Calculated properties

r²SCAN run on ZnFr3F6 (No. 225) finished: Fermi-level density of states = 0.37 per eV per atom
r²SCAN run on CaRh2As2 (P4/nmm) finished: CIELAB lightness = 76, redness (a*) = 1, b* (CIELAB color) = 8, CIE 1976 a,b chroma = 8
r2SCAN+U run on CoSr2SbO6 (No. 14) finished: volume dependence of the magnetic moment, ∂ln m/∂ln V = 0.02, bulk modulus under hydrostatic loading = 152 GPa
r²SCAN run on Sr5In3 (P63/mcm) finished: calculated energy gap = 0.00 eV
r²SCAN run on TiErSi (No. 129) finished: formation energy = -0.75 eV/atom
r²SCAN run on Ga4Cu5Sr2 (No. 69) finished: imaginary part of the interband dielectric function at 3 eV = 10, imaginary part of the interband dielectric function at 5 eV = 5.7
r2SCAN+U run on LiV2O5 (Pmn21) finished: volume per atom = 11.8 Å^3/atom; vs experiment: LiV2O5 (Cmcm): volume = 12.53 Å³/atom (diffraction)
r²SCAN run on Ga3Au2Ti3 (No. 71) finished: titanium 3d density of states at the Fermi energy per eV per titanium atom = 1.07, gold 5d density of states at the Fermi energy per eV per gold atom = 0.13, gallium 4s density of states at the Fermi energy per eV per gallium atom = 0.032, gallium 4p density of states at the Fermi energy per eV per gallium atom = 0.19
r²SCAN run on Os2ZnO6 (No. 136) finished: cohesion energy calculated with SO coupling = 5.03 eV/atom
r²SCAN run on Sc2VFe3 (P63/mmc) (remark: metallic, and in good metals electrons carry most of the heat) finished: Pugh's ductility index (B/G) = 1.77, longitudinal wave velocity = 5.55 km s⁻¹, speed of sound (transverse waves) = 3.15 km s⁻¹, mean sound speed = 3.51 km s⁻¹, Debye temperature = 421 K, κ_min = 1.1 W m⁻¹ K⁻¹
r²SCAN run on Na6OSe2 (P-3m1) finished: avg. Bader vol. (Na) = 10.0 Å^3, avg. Bader vol. (O) = 24.0 Å^3, avg. Bader vol. (Se) = 47.7 Å^3
r2SCAN+U run on V2AlF9 (No. 164) finished: rigidity modulus = 58.1 GPa, Young modulus = 150 GPa, Poisson's ratio = 0.29, ρ = 3.07 g/cc, bulk modulus under hydrostatic loading = 120 GPa, universal anisotropy index A^U = 2.9
r2SCAN+U run on Ti3Mn5Ca7SrO24 (No. 8) finished: magnetic moment per atom = 0.07 Bohr magnetons per atom
r²SCAN run on CuCa3Sr (No. 221) finished: saturation magnetization = 0.00 T, spin polarization of the density of states at the Fermi level = -7 %
r²SCAN run on SrBi2SnO6 (R3) (remark: elastically unstable) finished: ρ = 7.65 g/cc
r²SCAN run on Au2KO4 (No. 88) finished: resistivity × MFP, worst axis = 55.7 ×10⁻¹⁶ Ω m², transport spin polarisation = -100 %